Computed values

Q: What does DFT-r2SCAN give for HfO2 (space group P42/nmc) (biaxially strained by -2.4% in the (100) plane)?
A: The c lattice constant is 5.078 Å, the mass density is 10.81 g/cc, the average distance from each atom to its closest neighbor is 2.058 Å, the minimum first-shell coordination distance d_min of O is 2.045 Å, the maximum distance from O to its first-shell neighbors is 2.086 Å and the relative change in the (100) interplanar spacing is 1.974 %.
As measured, unstrained HfO2 (phase not stated) has a density of 10.108 g/cm³ (X-ray diffraction).

Task: estimate the DFT-PBEsol result for CaAgBiO4 (space group I-4) (remark: doubtful).
Answer: c lattice constant 10.16 Å

Task: estimate the DFT-PBEsol result for AuCu (space group C2/m).
Answer: c lattice constant 3.575 Å, mass density 15.22 g/cc, average distance from each atom to its closest neighbor 2.677 Å and mean Cu–neighbor distance (12 nearest neighbors) 2.725 Å
Experimentally, AuCu (tetra-auricupride, P4/mmm) has a density of 15.03 g/cm³.

Task: estimate the DFT-PBEsol result for rhombohedral Ca3SiO5 (space group R3m) (biaxially strained by -2.4% in the (10-10) plane).
Answer: c lattice constant 24.46 Å, mass density 3.223 g/cc, average distance from each atom to its closest neighbor 1.930 Å, minimum first-shell coordination distance d_min of Ca 2.267 Å, maximum distance from Ca to its first-shell neighbors 2.495 Å and relative change in the (10-10) interplanar spacing 1.846 %
Measurements on unstrained Ca3SiO5 (hatrurite, R3m) find a density of 3.02 g/cm³ (X-ray density). Measurements on unstrained Ca3SiO5 (rhombohedral, R3m) find c = 25 Å.

Q: What does DFT-r2SCAN give for Ba3Sc4O9 (space group R-3) (remark: doubtful: two programs disagree under PBEsol)?
A: The c lattice constant is 23.82 Å and the d_avg (Ba site to first-shell neighbours) is 2.820 Å.

Q: What does DFT-r2SCAN give for MgZr2In (space group Cmmm)?
A: The c lattice constant is 4.454 Å, the mass density is 6.117 g/cc and the mean Zr–neighbor distance (12 nearest neighbors) is 3.137 Å.

Task: estimate the DFT-HSE06 result for NaAgCdGeSe4 (space group I-4) (uniaxial [100] strain of +0.5%).
Answer: c lattice constant 10.71 Å, mass density 4.723 g/cc, average distance from each atom to its closest neighbor 2.508 Å, minimum first-shell coordination distance d_min of Cd 2.665 Å, maximum distance from Cd to its first-shell neighbors 2.667 Å and mean transverse strain ε_trans -0.215 %

Task: estimate the DFT-r2SCAN result for LuSb2O4Cl (space group P4/mmm) (biaxially strained by +0.8% in the (100) plane).
Answer: c lattice constant 8.825 Å, mass density 6.937 g/cc, average distance from each atom to its closest neighbor 2.316 Å, minimum first-shell coordination distance d_min of Sb 2.145 Å, maximum distance from Sb to its first-shell neighbors 2.159 Å and relative change in the (100) interplanar spacing -0.593 %

Q: What does DFT-PBEsol give for NiZrF6 (space group R-3) (remark: doubtful)?
A: The c lattice constant is 13.80 Å.

Task: estimate the DFT-HSE06 result for RbMg4P2As (space group P4/mmm) (uniaxial [100] strain of +3.6%).
Answer: c lattice constant 10.39 Å, mass density 2.565 g/cc, average distance from each atom to its closest neighbor 2.735 Å, minimum first-shell coordination distance d_min of As 2.769 Å, maximum distance from As to its first-shell neighbors 2.812 Å and mean transverse strain ε_trans -0.478 %

Q: What does r²SCAN+rVV10 give for SnSb2S2Te2 (space group R3m) (uniaxial [1-100] strain of +0.8%)?
A: The c lattice constant is 39.81 Å, the mass density is 5.706 g/cc, the average distance from each atom to its closest neighbor is 2.871 Å, the minimum first-shell coordination distance d_min of Sn is 2.921 Å, the maximum distance from Sn to its first-shell neighbors is 3.221 Å and the mean transverse strain ε_trans is -0.320 %.

Q: What does DFT-r2SCAN give for AgGaS2 (space group Cc) (remark: doubtful: two programs disagree under PBEsol)?
A: The c lattice constant is 6.601 Å.

Task: estimate the DFT-r2SCAN result for Au2CuSn (space group R3m) (-1.5% biaxial strain in the (10-10) plane).
Answer: c lattice constant 13.90 Å, mass density 12.64 g/cc, average distance from each atom to its closest neighbor 2.638 Å, minimum first-shell coordination distance d_min of Cu 2.619 Å, maximum distance from Cu to its first-shell neighbors 2.688 Å and relative change in the (10-10) interplanar spacing 3.228 %

Q: What does DFT-r2SCAN give for RbReCl6 (space group R-3) (biaxially strained by +1% in the (10-10) plane)?
A: The c lattice constant is 8.674 Å, the mass density is 3.670 g/cc, the average distance from each atom to its closest neighbor is 2.471 Å, the minimum first-shell coordination distance d_min of Rb is 3.531 Å, the maximum distance from Rb to its first-shell neighbors is 3.671 Å and the relative change in the (10-10) interplanar spacing is -0.844 %.

Task: estimate the DFT-HSE06 result for Cs2ThBr5I (space group I4mm) (uniaxial [100] strain of -0.8%).
Answer: c lattice constant 11.81 Å, mass density 4.303 g/cc, average distance from each atom to its closest neighbor 3.133 Å, minimum first-shell coordination distance d_min of Cs 4.074 Å, maximum distance from Cs to its first-shell neighbors 4.175 Å and mean transverse strain ε_trans 0.278 %

Q: What does DFT-r2SCAN give for Cr3N2 (space group R-3m) (-1.6% uniaxial strain along [1-100])?
A: The c lattice constant is 21.55 Å, the mass density is 7.069 g/cc, the average distance from each atom to its closest neighbor is 1.959 Å, the minimum first-shell coordination distance d_min of N is 1.945 Å, the maximum distance from N to its first-shell neighbors is 2.021 Å and the mean transverse strain ε_trans is 0.358 %.

Q: What does DFT-r2SCAN give for ordered Si0.5Ge0.25Sn0.25 (space group P3m1) (biaxially strained by -3% in the (10-10) plane)?
A: The c lattice constant is 6.556 Å, the mass density is 4.464 g/cc, the average distance from each atom to its closest neighbor is 2.411 Å, the minimum first-shell coordination distance d_min of Sn is 2.530 Å, the maximum distance from Sn to its first-shell neighbors is 2.547 Å and the relative change in the (10-10) interplanar spacing is 1.655 %.

Task: estimate the DFT-HSE06 result for MgAg2GeSe4 (space group I-4) (+1.6% uniaxial strain along [100]).
Answer: c lattice constant 11.34 Å, mass density 4.990 g/cc, average distance from each atom to its closest neighbor 2.476 Å, minimum first-shell coordination distance d_min of Se 2.374 Å, maximum distance from Se to its first-shell neighbors 2.712 Å and mean transverse strain ε_trans -0.647 %

Q: What does DFT-HSE06 give for NiPtF6 (space group R-3) (biaxially strained by +1.5% in the (10-10) plane)?
A: The c lattice constant is 13.82 Å, the mass density is 5.969 g/cc, the average distance from each atom to its closest neighbor is 1.944 Å, the minimum first-shell coordination distance d_min of Pt is 1.934 Å, the maximum distance from Pt to its first-shell neighbors is 1.936 Å and the relative change in the (10-10) interplanar spacing is -1.102 %.
Experimentally, unstrained NiPtF6 (LiSbF6 type, R-3) has a density of 6.35 g/cm³ (powder). Experimentally, unstrained NiPtF6 (R-3) has a = 4.93, c = 13.68 Å (diffraction).

Task: estimate the DFT-HSE06 result for Cs2YbCl4 (space group I4/mmm).
Answer: c lattice constant 17.42 Å and mass density 3.708 g/cc

Task: estimate the DFT-r2SCAN result for InAl2AsSb2 (space group Cm).
Answer: c lattice constant 10.70 Å, mass density 4.646 g/cc, average distance from each atom to its closest neighbor 2.634 Å and mean As–neighbor distance (4 nearest neighbors) 2.608 Å

Task: estimate the DFT-r2SCAN result for MoO3 (space group P63) (biaxially strained by +2.4% in the (10-10) plane).
Answer: c lattice constant 4.740 Å, mass density 4.718 g/cc, average distance from each atom to its closest neighbor 1.755 Å, minimum first-shell coordination distance d_min of Mo 1.752 Å, maximum distance from Mo to its first-shell neighbors 1.759 Å and relative change in the (10-10) interplanar spacing -1.084 %
When unstrained MoO3 (rhombic, Pnma) is measured, the density is 4.7 g/cm³.

Q: What does HSE06+D3 give for MgTe (space group P4/nmm) (remark: doubtful: two programs disagree under rev-vdW-DF2)?
A: The c lattice constant is 5.577 Å.

Q: What does r²SCAN+rVV10 give for Ag2WS4 (space group I-42m) (uniaxial [100] strain of +3%)?
A: The c lattice constant is 9.412 Å, the mass density is 5.181 g/cc, the average distance from each atom to its closest neighbor is 2.322 Å, the minimum first-shell coordination distance d_min of S is 2.236 Å, the maximum distance from S to its first-shell neighbors is 2.554 Å and the mean transverse strain ε_trans is -1.035 %.